{"compound": "SnCa3Se4", "space_group": "Pm-3m, No. 221", "method": "PET-OMAD-S (machine-learned potential)", "shear modulus (VRH average) [GPa]": 28.98, "isotropic Young's modulus in the Voigt–Reuss–Hill (VRH) scheme [GPa]": 73.37, "frequency of the highest optical mode at Γ in the computed cell [cm^-1]": 183.6, "Poisson's ratio from the Hill-averaged bulk and shear moduli": 0.266, "longitudinal acoustic velocity (polycrystalline average) [km s⁻¹]": 4.499, "polycrystalline transverse sound velocity [km s⁻¹]": 2.541}
{"compound": "In2ZnSe4", "space_group": "P-42m, No. 111", "system": "+2% equibiaxial strain in (001), other strain components zero", "method": "GGA-PBEsol", "computed min. direct gap [eV]": 0.795, "measured": "unstrained In2ZnSe4 (alloy, I-42m): smallest direct gap 1.82 eV"}
{"compound": "InScYN3", "space_group": "P3m1, No. 156", "system": "(10-10)-plane biaxial strain: -0.75%", "method": "PET-MAD-S 1.6 (machine-learned potential)", "strain energy [meV atom⁻¹]": 1.622, "direction-averaged in-plane stress σip (positive for tension) [GPa]": -2.803}
{"compound": "ZrYN2", "space_group": "R-3m, No. 166", "method": "rev-vdW-DF2", "density of states N(E) averaged over approximately EF ± 0.2 eV [states/eV per atom]": 0.236, "mean carrier speed at the Fermi energy [10⁵ m/s]": 8.300}
{"compound": "AlAuTi", "space_group": "F-43m, No. 216", "method": "GGA-PBEsol", "atomic volume [Å3/atom]": 18.3}
{"compound": "Ti3La", "space_group": "Cmmm, No. 65", "method": "BEEF-vdW", "atomic volume [Å3/atom]": 20.5}
{"compound": "VTa2C2", "space_group": "R-3m, No. 166", "method": "MS1", "formation energy [eV/atom]": -0.50}
{"compound": "La2NBi", "space_group": "P4/nmm", "method": "GGA-PBEsol", "atomic volume [Å3/atom]": 26.8}
{"compound": "InRuSc2", "space_group": "P4/mmm, No. 123", "method": "LDA+SOC", "remark": "doubtful", "mean carrier speed at the Fermi energy [10⁵ m/s]": 5.234}
{"compound": "Zr3SnO8", "space_group": "Cm", "method": "HSE", "mass density [g/cm^3]": 4.950, "mean nearest-neighbour (NN) spacing [Å]": 1.995, "a-axis lattice constant [Å]": 13.16, "lattice constant b [Å]": 3.967, "lattice constant c [Å]": 7.000, "conventional-cell β [degrees]": 107.2}
{"compound": "CdMgRb2F6", "space_group": "Fm-3m, No. 225", "system": "(001)-plane biaxial strain: +2.25%", "method": "HSEsol", "computed Eg [eV]": 7.01}
{"compound": "GaPt2Hf", "space_group": "P6_3/mmc, No. 194", "system": "(11-20)-plane biaxial strain: +1.5%", "method": "HSE", "computed Eg [eV]": 0.00}
{"compound": "NbCs2OF5", "space_group": "I4mm, No. 107", "method": "GGA-PBEsol", "formation energy [eV/atom]": -3.03}
{"compound": "WBa2O5", "space_group": "Pnma, No. 62", "method": "HSE", "computed min. direct gap [eV]": 4.330, "measured": "band gap 3.9 eV (powder, UV-vis diffuse reflectance)"}
{"compound": "CoCa2O3", "space_group": "Immm, No. 71", "method": "HSE", "maximum atom-resolved spin moment [μ_B]": 0.934}
{"compound": "LiNiTe2", "space_group": "R-3m", "method": "r²SCAN", "formation energy [eV/atom]": -0.42}